Simulation summary

When tetragonal SrSnO3 is calculated with rSCAN, the atomic volume is 13.3 Å³ per atom. Experiment gives SrSnO3 (Pnma) a volume of 13.07 Å³/atom (diffraction).

We ran LDA+U on an ultrathin sheet of NiTiO2Br2 (Pmm2, orthorhombic) (2 monolayers) and found that its largest atomic spin magnetic moment is 1.610 μ_B.

When ordered W0.5Mo0.5O2 (P-6m2, hexagonal) is calculated with HSE06@PBE, the computed maximum gap around the Fermi energy is 1.228 eV and the computed ε(lowest unoccupied) − ε(highest occupied) is 1.228 eV.

When TaNbO5(100) (Pmn21, orthorhombic) (thickness t = 5.8 Å) is calculated with GGA-PBE, the ionization potential (IP) is 6.18 eV.

We ran r2SCAN+D3(BJ) on GaAl3B2P6 (Cm, monoclinic) and found that its computed maximum gap around the Fermi energy is 0.941 eV and its computed ε(lowest unoccupied) − ε(highest occupied) is 0.941 eV.

We ran GGA-PBEsol on PdNi3 (Pmmm, orthorhombic) and found that its incompressibility is 217 GPa.

When a neutral vacancy on the P sublattice in SnP3 (R-3m, rhombohedral) (Sn-rich limit, 32-atom supercell) is calculated with LAK (remark: doubtful: it includes the strain energy of another functional's geometry), the energy of formation is 0.85 eV.

When the (110) surface of TiNbSi4 (F222) (8.4 Å film) is calculated with rev-vdW-DF2 (remark: doubtful: it includes the strain energy of another functional's geometry), the surface energy is 2.59 J/m².